Calculated properties

Crystal; Symmetry; Case; measured; Functional; Remark; Result
Pr2IrCu intermetallic; P21/m; (001)-oriented surface; -; RPBE; relaxed again to a volume 9% larger than its try's; H adsorption energy (RPBE) -0.37 eV
CsCl-type CoBe; -; -; -; r²SCAN; -; "maximum local magnetic moment 0.51 μ_B; saturation magnetization 0.31 T; magnitude of the spin polarisation P at the Fermi energy 64 %; energy change from FM to the most stable non-FM ordering 13.3 meV per magnetic atom"
rubidium peroxide; Immm; -; -; r²SCAN; -; mean atomic volume 22 Å³ per atom
calcium bismuth rhenium oxide (CaBiReO6); P21; -; -; r²SCAN; -; computed smallest direct gap 2.61 eV
zinc beryllium sulfide (ZnBeS2); I-42d; point defect Li(Be); -; the study of a defect (r2SCAN+rVV10, against HSE06's band edges, with one trapped carrier's self-interaction removed); -; mid-gap defect formation energy in the most favourable chemical-potential limit -0.08 eV
TlLuO2; R-3m; -; -; r²SCAN; -; enthalpy of formation -2.6 eV/atom
Li2GdScNb20O32; P1; -; -; r²SCAN; the magnetic order is undecided; maximum local magnetic moment 6.84 μ_B
iridium indium tin boride (Ir6InSn2B3); Pmma; -; -; r²SCAN; -; "density 15.02 g/cm³; energy above the lowest-energy combination of other phases 247 meV atom⁻¹; E_coh 5.87 eV/atom; DOS at EF 0.34 per eV per atom"
PbCu16Be7Ge8Te32; P-4; -; -; HSEsol; -; computed energy band gap 0.3 eV
CsBaHO; F-43m; -; -; r²SCAN; -; net spin moment 0.0 Bohr magnetons per atom
cubic dicalcium silicide; -; -; Ca2Si (Pnma): formation enthalpy = -168 kJ/mol (powder, 298 K, Knudsen effusion mass spectrometry and microbalance); r²SCAN; -; enthalpy of formation -0.5 eV/atom
hafnium germanate; P1; -; HfGeO4 (I41/a): volume = 10.34 Å³/atom (diffraction); r²SCAN; -; mean atomic volume 10 Å³ per atom